Computed values

chromium aluminum oxide CrAl3O6 (space group R3, #146), tin substituting for aluminum (Sn_Al) (site 2 of 3), 1-in-12 replacement by GGA-PBE → theoretical largest energy gap near the Fermi level 2.005 eV, theoretical occupied-unoccupied gap 0.000 eV
lanthanum yttrium oxide LaY3O6 (space group P3m1, #156), calcium substituting for yttrium (Ca_Y) (site 1 of 3), 1-in-12 replacement by HSE06 hybrid DFT → theoretical largest energy gap near the Fermi level 5.016 eV, theoretical occupied-unoccupied gap 0.541 eV, net spin magnetic moment per cell 1 μB, maximum atom-resolved spin moment 0.419 μB
Mo4Se4TeS3 (space group Cm, #8), arsenic substituting for selenium (As_Se) (site 1 of 4), 1-in-8 replacement by PBE+D3(BJ) → theoretical largest energy gap near the Fermi level 0.420 eV, theoretical occupied-unoccupied gap 0.000 eV
NaGe3P3 (space group Pmc21, #26), neutral missing phosphorus atom (V_P) (site 3 of 3), 28-atom host supercell by HSE06@PBE (remark: doubtful: the cell, or its vacuum, may be too small for this result) → theoretical largest energy gap near the Fermi level 0.920 eV, theoretical occupied-unoccupied gap 0.479 eV, maximum atom-resolved spin moment 0.075 μB; vs expt.: undoped NaGe3P3 (Pmc21): band gap 2.06 eV (powder, diffuse reflectance)
Ga2Al2GeO8 (space group C2/m, #12), lead substituting for gallium (Pb_Ga), 1-in-4 replacement by DFT-LDA → theoretical largest energy gap near the Fermi level 1.320 eV, theoretical occupied-unoccupied gap 0.000 eV
HfSiC2 (space group R3m, #160) by GGA-PBE → theoretical largest energy gap near the Fermi level 1.287 eV, theoretical occupied-unoccupied gap 1.287 eV
Zn3SSeTe (space group P3m1, #156) by PBE0 → theoretical largest energy gap near the Fermi level 1.973 eV, theoretical occupied-unoccupied gap 1.973 eV
hafnium zirconium oxide HfZr4O10 (space group I4/m, #87), niobium substituting for hafnium (Nb_Hf), 1-in-4 replacement by GGA-PBEsol → theoretical largest energy gap near the Fermi level 2.473 eV, theoretical occupied-unoccupied gap 0.000 eV
Li2SiMoTe6 (space group Cm, #8) by HSE06 hybrid DFT → theoretical largest energy gap near the Fermi level 0.617 eV, theoretical occupied-unoccupied gap 0.617 eV
cobalt fluoride CoF2 (space group P42/mnm, #136) by HSEsol → theoretical largest energy gap near the Fermi level 4.617 eV, theoretical occupied-unoccupied gap 4.617 eV, maximum atom-resolved spin moment 2.783 μB; vs expt.: ordered moment 2.57 μB (rutile, powder, for Co, neutron diffraction)
O3-NaRhO2 (space group R-3m, #166), +0.75% biaxial strain in the (0001) plane by r²SCAN+rVV10 → theoretical largest energy gap near the Fermi level 1.629 eV, theoretical occupied-unoccupied gap 1.629 eV; vs expt.: unstrained NaRhO2 (R-3m): band gap 1.8 eV (298 K, UV-vis diffuse reflectance)
barium strontium titanium oxide Ba2SrTi3O9 (space group Pmm2, #25), neutral missing titanium atom (V_Ti) (site 2 of 2), 30-atom host supercell by DFT-LDA (remark: doubtful: the moment doesn't fit the electron count, so bands are partly filled on this k-mesh) → theoretical largest energy gap near the Fermi level 2.309 eV, theoretical occupied-unoccupied gap 0.000 eV